{"compound": "Cr4Cu2CN", "space_group": "Pmm2", "system": "-1.5% strain applied along the [001] axis", "method": "PET-OMat-S (machine-learned potential)", "V/N [A^3/atom]": 10.7}
{"compound": "PbGe14Si", "space_group": "P3m1", "system": "2 GPa", "method": "PBEsol", "calculated band gap [eV]": 0.00}
{"compound": "IrPdNi4Ge4Si2", "space_group": "I4mm", "method": "PBEsol", "V/N [A^3/atom]": 13.6}
{"compound": "Ge2Sn2S5Se3", "space_group": "P3m1", "system": "at 2 GPa", "method": "r²SCAN+D3(BJ)", "V/N [A^3/atom]": 21.3}
{"compound": "RbCoBiCl6", "space_group": "P312", "system": "FM spin arrangement", "method": "HSE06", "total magnetic moment per atom [μB/atom]": 0.33}
{"compound": "Ta2Re4Mo", "space_group": "C2/m", "method": "PBEsol", "θ_D from the mean sound velocity [K]": 376.8}
{"compound": "MgAl2GeO6", "space_group": "P-3m1", "system": "ε_biax = -1.6% in the (0001) plane", "method": "PET-OMAD-S+D3(BJ) (machine-learned potential)", "V/N [A^3/atom]": 10.2}
{"compound": "C4H5BrN2O", "space_group": "P-1", "method": "HSE06+BSE", "E_B of the lowest-lying direct exciton [eV]": 1.734, "energy of the first bright exciton [eV]": 3.832, "index of refraction n at a wavelength of 589 nm accounting for electron-hole attraction": 1.818}
{"compound": "Bi2GeN", "space_group": "P6_3/mmc", "method": "MACE-MPA-0 (machine-learned potential)", "c44 [GPa]": 25.92, "Poisson's ratio (Voigt–Reuss–Hill average)": 0.394, "aggregate compressional wave velocity V_P [km s⁻¹]": 3.294, "polycrystalline transverse sound velocity [km s⁻¹]": 1.376, "θ_D from the mean sound velocity [K]": 165.2}
{"compound": "CaHfO3", "space_group": "P6_3/mmc", "method": "HSE06", "calculated E_g^dir [eV]": 5.206}
{"compound": "SnGeSi6", "space_group": "C2", "system": "I-4 ordered phase", "method": "PET-OMat-S (machine-learned potential)", "V/N [A^3/atom]": 22.4}
{"compound": "Zn2Cd2SSeTe2", "space_group": "Amm2", "system": "-0.8% biaxial strain in the (001) plane", "method": "PBEsol", "m_e* [m₀]": 0.07}
{"compound": "Ti3Cu4", "space_group": "I4/mmm", "system": "-2.4% strain applied along the [001] axis", "method": "PBEsol", "total magnetic moment per atom [μB/atom]": 0.04}
{"compound": "BaGe2As2", "space_group": "P4_2mc", "method": "SOGGA11", "V/N [A^3/atom]": 26.6, "experiment": "volume = 26.26 Å³/atom (diffraction)"}
{"compound": "Zn4SeTe2S", "space_group": "Cm", "system": "+0.8% uniaxial strain along [001]", "method": "SG4", "directional harmonic mean hole mass ⟨1/m_h*⟩⁻¹ [m₀]": 0.255, "strain energy [meV atom⁻¹]": 0.287, "axial stress under uniaxial loading (tensile positive) [GPa]": 0.545}
{"compound": "TiMoCo6", "space_group": "P-6m2", "system": "ε_biax = -2% in the (0001) plane", "method": "EAM (force field)", "V/N [A^3/atom]": 12.0}
{"compound": "Al6NP4As", "space_group": "P3m1", "system": "at 8 GPa", "method": "MS1", "E_onset (α = 10 μm⁻¹) [eV]": 3.845, "optical reflectance for 589 nm light [%]": 23.93, "refractive index at 589 nm": 2.914, "extinction coefficient at 589 nm": 0.059, "refractive index at 193 nm": 2.074, "extinction coefficient at 193 nm": 2.810}
{"compound": "TlInO2", "space_group": "Ima2", "method": "r²SCAN", "directional harmonic mean hole mass ⟨1/m_h*⟩⁻¹ [m₀]": 1.088}
{"compound": "MnAl", "space_group": "P4/mmm", "system": "-2.25% strain applied along the [001] axis", "method": "PBEsol", "electronic density of states near the Fermi level (within about 0.2 eV) [states/eV per atom]": 0.544, "average band velocity magnitude at E_F [10⁵ m/s]": 4.543, "electron spin polarization in an energy window around E_F [%]": -41.73, "largest local magnetic moment (spin contribution) [Bohr magnetons]": 2.234, "strain energy [meV atom⁻¹]": 1.443, "axial stress under uniaxial loading (tensile positive) [GPa]": -1.587, "experiment": "unstrained MnAl (τ, P4/mmm): ordered moment = 1.94 μB (for Mn)"}
{"compound": "YCrB4", "space_group": "Cmmm", "method": "revTPSS", "electronic density of states near the Fermi level (within about 0.4 eV) [states/eV per atom]": 0.215}
{"compound": "KBaP", "space_group": "F-43m", "system": "+2.4% (110) biaxial strain, out-of-plane dimension fixed", "method": "HSE06", "calculated E_g^dir [eV]": 2.001, "strain energy [meV atom⁻¹]": 7.263, "⟨σ_∥⟩ (tension positive) [GPa]": 1.308}
{"compound": "Y3In4Al2", "space_group": "C2/m", "method": "r²SCAN", "electronic density of states near the Fermi level (within about 0.2 eV) [states/eV per atom]": 0.336}
{"compound": "SO2", "space_group": "P4_2/mnm", "method": "RPA@r²SCAN", "E − E(Aea2) [meV atom⁻¹]": 1337}
{"compound": "Sc4Co", "space_group": "I4/m", "method": "WC", "electronic density of states near the Fermi level (within about 0.2 eV) [states/eV per atom]": 1.249}